formula & space group & system & functional & remark & result & measured \\
\hline
CaF2-type platinum dialuminide & - & - & DFT-PBE & doubtful: it includes the strain energy of another functional's geometry & enthalpy of formation -0.9 eV per atom & formation enthalpy = -252 kJ/mol (quoted from the de Boer and Pretorius compilations) \\
orthorhombic indium monosulfide & - & Cd atom occupying an In lattice site, dopant: Cd, 12.5% & DFT-PBEsol & - & cell length a 3.946 Å; cell length b 11.17 Å; cell length c 3.923 Å; average distance from the dopant site to its 4 nearest neighbors 2.717 Å; change in cell volume per atom -6.479 % & - \\
L12 FePd$_3$ & - & - & MEAM (force field) & - & V/N 14 Å3/atom & - \\
tetragonal Cs$_2$AgF$_4$ & - & (001) face, 7.4 Å slab & DFT-PBE & - & surface energy per unit area 0.1 J m⁻² & - \\
MoCrO5S & Pm & - & PET-OMat-S+D3(BJ) (machine-learned potential) & - & V/N 17 Å3/atom & - \\
aurostibite (gold diantimonide) & - & Sn atom occupying a Sb lattice site, dopant: Sn, 6.25% & DFT-PBE & - & electronic density of states near the Fermi level (within about 0.4 eV) 0.438 states/eV per atom & - \\
As2 I2 Mo1 Ta1 & Cm, #8 & free-standing 2D crystal, 2-layer & PBE+D3(BJ) & - & average distance from each atom to its closest neighbor 2.636 Å; distance between the outermost atomic planes 9.933 Å; mean interlayer spacing ⟨d⟩ 6.386 Å & - \\
Al1 Ga2 In3 Se4 Te2 & - & free-standing 2D crystal & PBE0@PBE & doubtful & ionization energy 6.2 eV & - \\
Al5 In1 N6 & P3m1, #156 & C atom occupying a N lattice site (site 4 of 6), dopant: C, 16.7% & DFT-HSE06 & doubtful & net magnetic moment of the simulation cell (spin only) 0.120 μB; largest atomic spin magnetic moment 0.067 μB & - \\
Fe1 Mn1 Ni2 & I$\bar{4}$m2, #119 & - & PET-OMat-S (machine-learned potential) & not the ground state & V/N 11 Å3/atom & - \\
PdTeSe & P3m1 & (11-20) surface, 5.8 Å film & DFT-PBEsol & - & workfunction 5.0 eV & - \\
HfSnS4 & Imma & - & rev-vdW-DF2 & - & electron band mass 0.25 m₀ & - \\